Computed values

crystal & space group & case & functional & result & expt. \\
\hline
Cs$_2$PtSe$_{16}$ & P-4b2 & - & r2SCAN+rVV10 & mass per unit volume 5.08 g/cm3; energy above the lowest-energy combination of other phases 4 meV per atom; crystal binding energy relative to isolated atoms 3.03 eV/atom & - \\
KBeAlAsP & Imm2 & temperature: 300 & r2SCAN+rVV10 & maximum directional lattice thermal conductivity at room temperature from the Boltzmann transport equation with r2SCAN 6.30 W/mK; isotopically pure average lattice thermal conductivity at room temperature (r2SCAN, BTE) 4.50 W/mK; four-phonon contribution to the total scattering rate of heat-carrying phonons at room temperature (BTE, r2SCAN) 14.3 %; κ-weighted median phonon MFP (r2SCAN, BTE, 300 K) 18.0 nm; lattice thermal conductivity along the a axis at room temperature from the Boltzmann transport equation with r2SCAN 5.48 W/mK; lattice thermal conductivity along the b axis at room temperature (BTE, r2SCAN) 6.30 W/mK & - \\
YTcRu(001) slab & Cmcm & - & r²SCAN & surface formation energy 1.9 J/m^2 & - \\
Ta$_4$MoReN$_4$ & Cmmm & - & r²SCAN & cell volume per atom 12 Å^3/atom & - \\
1T-tantalum diselenide & - & - & LDA & G 37 GPa; Young's modulus of elasticity 89 GPa & - \\
silicon disulfide & P4$_2$/mcm & wavelength: 248, thickness: 2000, diameter: 50, bias: 3, gap: HSE06, bands: semilocal & a photodiode's simulation (drift-diffusion, with HSE06's gap and AMSET on r2SCAN's bands) & photodetector bandwidth 5.77 GHz; QE at 248 nm 97 %; η × f$_{3dB}$ 5.62 GHz; J$_{sat}$ 410.5 A/cm² & - \\
CsSrLaNi$_6$P$_6$ & P4/nmm & - & r²SCAN & plasma frequency ω$_p$ along a 4.94 eV; b-axis plasma frequency 4.94 eV; plasma energy along the c direction 0.26 eV; middle plasma frequency divided by the lowest 16.5 & - \\
Hf$_2$Zr$_2$Al$_3$C$_6$ & P6$_3$/mmc & - & r²SCAN & mass per unit volume 7.29 g/cm3; energy above the lowest-energy combination of other phases 0 meV per atom; crystal binding energy relative to isolated atoms 6.97 eV/atom; DOS(E$_F$) 0.07 per eV per atom & - \\
Ca$_3$Sc$_4$O$_8$ & R-3m & - & r²SCAN & minimum ħω_p over polarizations 3.53 eV; second-largest principal plasma energy ħω_p as a fraction of the largest 1; solar absorptance of a flat surface 52 %; visible light transmission (VLT) at 10 nm film thickness 95 %; negative of the ratio of the real to the imaginary part of the permittivity at 633 nm 0.55; optical reflectivity at a wavelength of 633 nm 34 % & - \\
CdAlBiTe & R3m & temperature: 300 & Boltzmann equation in r2SCAN+rVV10 & r2SCAN BTE lattice thermal conductivity at room temperature, averaged over x, y and z 6.27 W/mK; lattice contribution to the thermal conductivity along the least conducting axis at room temperature, calculated by solving the BTE with the r²SCAN functional 5.75 W/mK; κ$_L$,max/κ$_L$,min at room temperature (r2SCAN, BTE) 1.14; ⟨Γ/ω⟩ (phonon BTE, r2SCAN, 300 K) 1.13 %; fraction of the phonon thermal conductivity carried by interband tunneling at room temperature (r2SCAN BTE) 0.63 % & - \\
VCoB$_3$ & Cmcm & - & r²SCAN & E$_f$ -0.3 eV/atom & - \\
ZrPdPt$_2$ & Cmcm & - & r²SCAN & E$_f$ -1.1 eV/atom & - \\
ordered Mg$_{2.5}$Zn$_{0.5}$Sb$_2$ & P3m1 & temperature: 300, bands: hse06, carriers: electrons, doping: 19 & AMSET without the carriers' screening of phonons (r2SCAN's bands fitted to HSE06's, with spin-orbit coupling) & AMSET electron drift mobility at room temperature 204 cm² V⁻¹ s⁻¹; μ$_e$ (AMSET, 300 K, second-best axis) 212 cm² V⁻¹ s⁻¹; relative contribution of polar optical phonons to electron scattering in the pure crystal at room temperature 91 %; Fröhlich scattering rate for electrons in the pristine material at room temperature 41.6 per ps; electron mobility at n = 10¹⁹ cm⁻³ and 300 K (AMSET) 167 cm² V⁻¹ s⁻¹; AMSET n-type conductivity at room temperature for n = 10¹⁹ cm⁻³ 267 S/cm & - \\
Ba$_3$Dy$_2$Zn$_2$As$_2$O$_5$ & P4$_2$/mnm & temperature: 300 & Boltzmann equation in r2SCAN+rVV10 & r2SCAN+vdW average phonon linewidth-to-frequency ratio at room temperature 11.8 % & - \\
MgNi & P4/mmm & - & PBEsol & E$_f$ -0.1 eV/atom & - \\
BePt4S5 & P42/m & - & HSE06 & theoretical E$_g$^dir 2.21 eV & - \\
Pb$_3$Mo$_2$O$_9$ & R-3m & - & r2SCANh & E$_f$ -1.7 eV/atom & - \\
BaAgP & P63/mmc & temperature: 300 & r2SCAN+rVV10 & maximum directional lattice thermal conductivity at room temperature from the Boltzmann transport equation with r2SCAN 4.39 W/mK; isotopically pure average lattice thermal conductivity at room temperature (r2SCAN, BTE) 4.38 W/mK; four-phonon contribution to the total scattering rate of heat-carrying phonons at room temperature (BTE, r2SCAN) 12.6 %; κ-weighted median phonon MFP (r2SCAN, BTE, 300 K) 22.3 nm; lattice thermal conductivity along the a axis at room temperature from the Boltzmann transport equation with r2SCAN 4.30 W/mK; lattice thermal conductivity along the b axis at room temperature (BTE, r2SCAN) 4.30 W/mK & - \\
strontium metatantalate & P-31m & - & HSEsol & cell volume per atom 14 Å^3/atom & SrTa2O6 (Pnma): volume = 13.12 Å³/atom (diffraction) \\
Na$_4$NiO$_3$ & Cc & - & r2SCAN+U & E$_f$ -1.3 eV/atom & - \\
TaNb$_5$InSb & Pmm2 & spin-orbit: if heavy & Eliashberg theory (on r2SCAN's linear response, with PBEsol's spin-orbit correction) & T$_c$ (isotropic Migdal–Eliashberg) 14.6 K; superconducting transition temperature from anisotropic Eliashberg theory in r2SCAN, including any correction for spin-orbit coupling 15.1 K; electron-phonon coupling parameter λ$_{el}$-ph 1.36; logarithmic average phonon frequency ω$_{log}$ in r2SCAN, including any spin-orbit correction 12.7 meV; r2SCAN electronic specific heat coefficient γ, including any spin-orbit correction 51.12 mJ/(mol K²); London magnetic penetration depth of the defect-free crystal (r2SCAN plus any SOC correction) 93 nm & - \\
NbSi$_2$N$_4$ & P6$_3$/mmc & - & r2SCAN with the gap of HSE06, with independent particles & 248 nm k value of the film 0.73; n (film, λ = 248 nm) 2.64 & - \\
Nb$_2$B$_2$C & R-3m & - & r²SCAN & cell volume per atom 10 Å^3/atom & - \\
NdTh & R-3m & - & r2SCAN+rVV10 & mass per unit volume 9.42 g/cm3; energy above the lowest-energy combination of other phases 22 meV per atom; DOS(E$_F$) 1.28 per eV per atom & - \\